Calculated properties

crystal  space group  case  functional  remark  result  experimental value
orthorhombic Cs$_{2}$Te$_{3}$  Cmc2$_{1}$  -  r2SCAN  -  lattice parameter a 8.710 Å; cell length b 12.34 Å; unit cell dimension c 8.753 Å; crystal density 4.577 g cm⁻³; mean distance to the closest neighbouring atom 3.222 Å; shortest Cs–X distance (X in the first shell) 3.841 Å  -
orthorhombic ordered Sn$_{0.1}$Ge$_{0.3}$Si$_{0.6}$  Imm2  -  HSE06  -  lattice parameter a 3.960 Å; cell length b 3.960 Å; unit cell dimension c 28.10 Å; crystal density 3.807 g cm⁻³; mean distance to the closest neighbouring atom 2.407 Å; shortest Ge–X distance (X in the first shell) 2.401 Å  -
tetragonal GdCuOSe  P4/nmm  -  PBEsol  -  lattice parameter a 3.876 Å; unit cell dimension c 8.570 Å; crystal density 8.144 g cm⁻³; mean distance to the closest neighbouring atom 2.366 Å  a = 3.919, c = 8.723 Å (powder X-ray diffraction)
monoclinic CuNbO$_{3}$  P2$_{1}$/c  +2% (001) biaxial strain  r2SCAN  -  lattice parameter a 5.755 Å; cell length b 5.228 Å; unit cell dimension c 7.507 Å; crystal density 6.042 g cm⁻³; mean distance to the closest neighbouring atom 1.933 Å; shortest O–X distance (X in the first shell) 1.911 Å  -
orthorhombic Zr$_{2}$WRu$_{3}$Si$_{3}$  Amm2  -3% (001) biaxial strain  r2SCAN  -  lattice parameter a 3.621 Å; cell length b 10.64 Å; unit cell dimension c 6.852 Å; crystal density 9.476 g cm⁻³; mean distance to the closest neighbouring atom 2.498 Å; shortest Si–X distance (X in the first shell) 2.347 Å  -
tetragonal FeCoPd$_{6}$  P4/mmm  under an applied pressure of 2.5 GPa  PBEsol  -  lattice parameter a 3.796 Å; unit cell dimension c 7.605 Å; crystal density 11.41 g cm⁻³; mean distance to the closest neighbouring atom 2.684 Å; shortest Co–X distance (X in the first shell) 2.684 Å; maximum distance from Co to its first-shell neighbors 2.684 Å  -
cubic Sr$_{2}$MnReO$_{6}$  Fm-3m  under an applied pressure of 8 GPa  r2SCAN  doubtful  lattice parameter a 7.735 Å; crystal density 7.353 g cm⁻³; mean distance to the closest neighbouring atom 2.084 Å; shortest Sr–X distance (X in the first shell) 2.735 Å; maximum distance from Sr to its first-shell neighbors 2.735 Å; volume change -6.835 %  -
tetragonal MgTaCo$_{4}$Ga$_{2}$  P4/mmm  -  r2SCAN  -  lattice parameter a 4.161 Å; unit cell dimension c 5.778 Å; crystal density 9.634 g cm⁻³; mean distance to the closest neighbouring atom 2.527 Å; shortest Mg–X distance (X in the first shell) 2.544 Å; maximum distance from Mg to its first-shell neighbors 2.544 Å  -
Zr2IrNiGe4  Pm  -1.5% uniaxial strain along [001]  r2SCAN  -  lattice parameter a 5.863 Å; cell length b 3.792 Å; unit cell dimension c 6.210 Å; crystal density 8.707 g cm⁻³; mean distance to the closest neighbouring atom 2.506 Å; shortest Ni–X distance (X in the first shell) 2.420 Å  -
CH7P7O4  Pc  +2% biaxial strain in the (100) plane  HSE06+D3  -  lattice parameter a 3.748 Å; cell length b 8.910 Å; unit cell dimension c 17.61 Å; crystal density 1.716 g cm⁻³; mean distance to the closest neighbouring atom 1.481 Å; shortest P–X distance (X in the first shell) 1.406 Å  -
orthorhombic Pt$_{3}$Pd$_{2}$In  Fddd  under an applied pressure of 2.5 GPa  r2SCAN  -  lattice parameter a 5.663 Å; cell length b 7.866 Å; unit cell dimension c 16.83 Å; crystal density 16.17 g cm⁻³; mean distance to the closest neighbouring atom 2.766 Å; shortest In–X distance (X in the first shell) 2.780 Å  -
orthorhombic Ca$_{2}$BiInS$_{5}$  Cmc2$_{1}$  under an applied pressure of 6 GPa  HSE06  -  lattice parameter a 3.866 Å; cell length b 16.75 Å; unit cell dimension c 11.87 Å; crystal density 4.877 g cm⁻³; mean distance to the closest neighbouring atom 2.593 Å; shortest S–X distance (X in the first shell) 2.362 Å  -
Mg3Y2Co2  C2/m  +4.5% biaxial strain in the (010) plane  r2SCAN  -  lattice parameter a 10.54 Å; cell length b 3.953 Å; unit cell dimension c 7.232 Å; crystal density 4.117 g cm⁻³; mean distance to the closest neighbouring atom 2.622 Å; shortest Y–X distance (X in the first shell) 2.837 Å  -
orthorhombic VCo$_{4}$Ga$_{3}$  Cmcm  under an applied pressure of 5 GPa  PBEsol  -  lattice parameter a 5.590 Å; cell length b 11.37 Å; unit cell dimension c 5.653 Å; crystal density 9.171 g cm⁻³; mean distance to the closest neighbouring atom 2.425 Å; shortest V–X distance (X in the first shell) 2.419 Å  -
orthorhombic ordered CuGa$_{0.5}$Al$_{0.5}$Se$_{2}$  Fmm2  -  r2SCAN  -  lattice parameter a 7.835 Å; cell length b 7.842 Å; unit cell dimension c 11.29 Å; crystal density 5.167 g cm⁻³; mean distance to the closest neighbouring atom 2.408 Å  -
tetragonal Co$_{2}$PtNi  P4/mmm  -1.6% (001) biaxial strain  PBEsol  -  lattice parameter a 3.521 Å; unit cell dimension c 3.714 Å; crystal density 13.40 g cm⁻³; mean distance to the closest neighbouring atom 2.490 Å; shortest Pt–X distance (X in the first shell) 2.490 Å; maximum distance from Pt to its first-shell neighbors 2.559 Å  -
monoclinic Sr$_{2}$PbB$_{3}$P$_{3}$O$_{15}$  C2  -  r2SCAN  -  lattice parameter a 11.92 Å; cell length b 6.884 Å; unit cell dimension c 6.848 Å; crystal density 4.421 g cm⁻³; mean distance to the closest neighbouring atom 1.613 Å; lattice angle β of the conventional cell 90.03 deg  -
rhombohedral Ga$_{4}$Al$_{3}$P$_{3}$Sb$_{4}$  R3m  -0.8% (0001) biaxial strain  r2SCAN  -  lattice parameter a 4.114 Å; unit cell dimension c 71.48 Å; crystal density 4.468 g cm⁻³; mean distance to the closest neighbouring atom 2.466 Å; shortest Sb–X distance (X in the first shell) 2.575 Å; maximum distance from Sb to its first-shell neighbors 2.674 Å  -
tetragonal ordered In$_{0.4}$Ga$_{0.2}$Al$_{0.4}$N  I-4m2  -  r2SCAN  -  lattice parameter a 3.275 Å; unit cell dimension c 23.35 Å; crystal density 5.613 g cm⁻³; mean distance to the closest neighbouring atom 1.985 Å  -
Ba2RuN2  I4/mmm  -  r2SCAN  -  lattice parameter a 4.166 Å; unit cell dimension c 13.07 Å; crystal density 5.912 g cm⁻³; mean distance to the closest neighbouring atom 2.251 Å  -
trigonal ordered Ga$_{0.5}$Al$_{0.5}$P$_{0.25}$As$_{0.75}$  P3m1  uniaxial strain ∥ [0001]: +2%  HSE06  -  lattice parameter a 3.959 Å; unit cell dimension c 13.32 Å; crystal density 4.125 g cm⁻³; mean distance to the closest neighbouring atom 2.435 Å; shortest P–X distance (X in the first shell) 2.411 Å; maximum distance from P to its first-shell neighbors 2.414 Å  -
orthorhombic MnFePtNi  Pmmm  +0.75% (001) biaxial strain  PBEsol  -  lattice parameter a 3.666 Å; cell length b 3.689 Å; unit cell dimension c 3.651 Å; crystal density 12.26 g cm⁻³; mean distance to the closest neighbouring atom 2.587 Å; shortest Pt–X distance (X in the first shell) 2.587 Å  -
monoclinic ordered LaTa$_{0.5}$Nb$_{0.5}$O$_{4}$  C2  -1.5% (100) biaxial strain  PBEsol  -  lattice parameter a 7.170 Å; cell length b 11.21 Å; unit cell dimension c 5.051 Å; crystal density 7.092 g cm⁻³; mean distance to the closest neighbouring atom 1.977 Å; shortest O–X distance (X in the first shell) 1.853 Å  -
rhombohedral SrMg$_{2}$As$_{2}$O$_{8}$  R-3  -  HSE06  -  lattice parameter a 4.984 Å; unit cell dimension c 22.49 Å; crystal density 4.263 g cm⁻³; mean distance to the closest neighbouring atom 1.837 Å  -